HSE06 predicts that neutral antisite copper on the nickel sublattice (Cu_Ni) in rhombohedral nickel copper sulfide Ni3Cu3S8 (R-3m, no. 166) (28-atom supercell) has a density of states within about 0.4 eV of the Fermi energy of 0.441 states/eV per atom.
PBEsol predicts that the (11-20) surface of SrCaZn2Sn2 (P3m1) (9.3 Å film) has a density of states within about 0.2 eV of the Fermi energy of 0.231 states/eV per atom.
r2SCAN gives trigonal cesium lead fluoride Cs2PbF6 (P-3m1, no. 164) an average volume per atom of 20 Å³/atom.
r2SCAN predicts that the (11-20) surface plane of rhombohedral Ni-Au-Sn compound Ni2AuSn4 (R-3m, no. 166) (thickness t = 4.2 Å) (remark: doubtful) has a density of states within about 0.2 eV of the Fermi energy of 0.486 states/eV per atom.
HSE06 gives Bi substituting for Sn (site 2 of 2) in CuSn2Sb3 (Cc) (1 in 12) a density of states within about 0.4 eV of the Fermi energy of 0.117 states/eV per atom.
optB88-vdW gives a neutral Au-on-Pd antisite (site 2 of 5) in NbPd14Au (P4/mmm) (32-atom cell) a density of states within about 0.4 eV of the Fermi energy of 1.051 states/eV per atom.
HSE06 gives neutral antisite nitrogen on the arsenic sublattice (N_As) in orthorhombic ordered In1.5Ga0.5NAs (Amm2, no. 38) (32-atom cell, chemical potentials of the pure elements) (remark: doubtful: it includes the strain energy of another functional's geometry) a formation enthalpy of 0.7 eV.
r2SCAN predicts that zinc at the sodium position (Zn_Na) in trigonal potassium sodium osmium chloride KNaOsCl6 (P312, no. 149) (on 1 of 6 sublattice sites) has an a of 6.673 Å, a c-axis lattice parameter of 6.644 Å, a mean distance between the dopant and its 6 nearest neighbours of 2.472 Å and a per-atom volume change ΔV/V0 of -1.488 %.
r2SCAN+D3(BJ) predicts that the (010) surface of YWB4 (Pbam) (11.6 Å film) has an electron work function of 4.4 eV.
r2SCAN+rVV10 gives a neutral vacant iodine site (Vac_I) (site 3 of 4) in monoclinic rubidium iron iodide Rb2FeI4 (P21, no. 4) (28-atom supercell) a net spin magnetic moment per cell of 15 μB and a largest single-site spin moment (m_max) of 3.432 μB.
r2SCAN gives lithium at the nickel position (Li_Ni) in wolframite-type NiMoO4 (12.5% Li doping) (remark: not the ground state) an a of 4.563 Å, a b of 5.655 Å, a c-axis lattice parameter of 4.851 Å, a mean distance between the dopant and its 6 nearest neighbours of 2.098 Å and a per-atom volume change ΔV/V0 of -0.529 %.
HSE06 gives cubic V-Al-Sn compound V6AlSn (Pm-3, no. 200) an average volume per atom of 14 Å³/atom.
PET-OMat-S (machine-learned potential) gives orthorhombic Ir-Ni-Ru compound Ir12NiRu3 (Immm, no. 71) an average volume per atom of 14 Å³/atom.
HSE06 predicts that the (11-20) surface plane of trigonal tungsten ruthenium nickel silicide W2RuNi2Si4 (P3m1, no. 156) (thickness t = 5.9 Å) has a calculated energy gap of 0.0 eV.
PBEsol gives the (100) surface plane of tetragonal Ti-Pt compound Ti2Pt (I4/mmm, no. 139) (thickness t = 11.0 Å) a surface energy of 2.5 J/m^2.
SevenNet-0 (machine-learned potential) gives silver at the nickel position (Ag_Ni) (next to 9 Ni and 3 Si) in hexagonal nickel silicide Ni5Si (P-62m, no. 189) (on 1 of 30 sublattice sites) a substitution energy of 1.5 eV.
PBEsol gives the (110) surface plane of cubic Ru-Fe-Al compound RuFeAl2 (Fm-3m, no. 225) (thickness t = 4.1 Å) a surface energy of 2.3 J/m^2.
r2SCAN-L gives a neutral vacant germanium site (Vac_Ge) (next to 3 Ni and 6 Ta) in hexagonal tantalum nickel germanide TaNiGe (P-62m, no. 189) (27-atom cell, chemical potentials of the pure elements) (remark: doubtful: it includes the strain energy of another functional's geometry) a formation enthalpy of 1.7 eV.
r2SCAN+rVV10 predicts that neutral antisite lanthanum on the ruthenium sublattice (La_Ru) in tetragonal lanthanum nickel ruthenium germanide LaNiRuGe2 (I-4m2, no. 119) (25-atom cell, chemical potentials of the pure elements) has a formation enthalpy of 2.1 eV.
SevenNet-l3i5 (machine-learned potential) predicts that Co2Sn3 (P63/mmc) has a lowest zone-centre optic mode frequency (negative when imaginary) of 50.49 1/cm.
HSE06 predicts that nitrogen at the oxygen position (N_O) (2-fold site) in glaserite-type Rb1.5Na0.5RuO4 (on 1 of 24 sublattice sites) (remark: doubtful) has a calculated width of the largest electronic gap close to EF of 1.626 eV.
MACE-MPA-0 (machine-learned potential) gives rhombohedral Mg-Au-In compound Mg4Au2In (R-3m, no. 166) an E_f of -0.4 eV per atom.
HSE06 predicts that the (010) surface plane of orthorhombic Mg-Pt-Pd compound Mg3PtPd (Cmcm, no. 63) (thickness t = 15.9 Å) has a calculated energy gap of 0.0 eV.
PBEsol gives tetragonal Ru-Pt-Cu-Al compound RuPt2CuAl8 (P422, no. 89) a density of states within about 0.4 eV of the Fermi energy of 0.430 states/eV per atom.
WC predicts that neutral antisite magnesium on the zinc sublattice (Mg_Zn) (site 3 of 3) in orthorhombic Mg-Pd-Zn compound MgPd6Zn5 (Cmmm, no. 65) (36-atom supercell) has a density of states within about 0.4 eV of the Fermi energy of 0.259 states/eV per atom.
vdW-DF3-opt2 gives cadmium at the indium position (Cd_In) in tetragonal ordered In0.5Al0.5P (I-42d, no. 122) (on 1 of 8 sublattice sites) a substitution energy of 1.1 eV.
HSE06 gives a neutral O vacancy (site 1 of 6) in NbVO5 (C2) (28-atom cell) (remark: doubtful) a calculated width of the largest electronic gap close to EF of 1.855 eV.
DD-r2SCANH predicts that a neutral interstitial helium atom (He_i) in α-UO3 (P-3m1, no. 164) (36-atom supercell) has a calculated width of the largest electronic gap close to EF of 2.889 eV and a calculated ε(lowest unoccupied) − ε(highest occupied) of 2.889 eV. In the lab, UO3 (P-3m1) shows a band gap of 2.26 eV (film, UV-vis spectroscopy).
HSE06 predicts that neutral antisite phosphorus on the indium sublattice (P_In) (site 2 of 2) in trigonal ordered In0.5Al0.5P0.25As0.75 (P3m1, no. 156) (32-atom supercell) has a calculated width of the largest electronic gap close to EF of 0.350 eV and a calculated ε(lowest unoccupied) − ε(highest occupied) of 0.350 eV.
PBEsol predicts that the (110) surface plane of orthorhombic Sr-Mg-Bi compound Sr2MgBi2 (Cmc21, no. 36) (thickness t = 9.4 Å) has an electron affinity (EA) of 2.6 eV.
r2SCAN+SOC gives the (110) surface of Y4AgAl3 (P4/mmm) (7.5 Å film) (remark: doubtful: it includes the strain energy of another functional's geometry) a surface energy of 1.2 J/m^2.
MACE-MPA-0 (machine-learned potential) gives N substituting for Se (3-fold site) in Mo3Se4 (R-3) (1 in 16) a substitution energy of 1.3 eV.